Within r2SCAN, a 2D sheet of HfTe2I2 is found to have a lowest optical phonon at the zone centre (negative if imaginary) of 41.32 cm⁻¹.

Experiment gives unstrained ZnSnO3 (R-3) a band gap of 3.7 eV (powder, optical absorption). rhombohedral ZnSnO3 [#148] (lattice fixed to that of ZnGeO3) was studied in HSE06@PBE, where its theoretical band gap equals 4.22 eV.

Within r2SCAN, Pt6Ge2Si [P-6] (-0.8% biaxial strain in the (11-20) plane) is found to have a volume of 15.2 Å³ per atom.

Within SevenNet-l3i5+D3(BJ) (machine-learned potential), trigonal HfSSe [#156] (applied [1-100]–[0001] shear of +6.75%) (remark: without LO-TO splitting) is found to have a highest zone-center phonon of 317 cm⁻¹.

tetragonal ordered Mg0.4Cd0.6O [#119] was studied in vdW-DF-cx, where its volume equals 14.6 Å³ per atom.

rhombohedral ZrTa6C7 [#166] (+2% uniaxial deformation along [0001]) was studied in PET-OMAD-S (machine-learned potential), where its volume equals 11.2 Å³ per atom.

orthorhombic ordered Sn0.5Ge0.5O2 [#65] (+1.5% uniaxial deformation along [100]) was studied in rigid-ion Morse (force field) (remark: without LO-TO splitting), where its highest zone-center phonon equals 906 cm⁻¹.

orthorhombic SnSi2O6 [#21] (lattice fixed to that of GeSi2O6) was studied in PBE (remark: doubtful), where its hole mass (harmonic mean over directions) equals 2.763 m_e.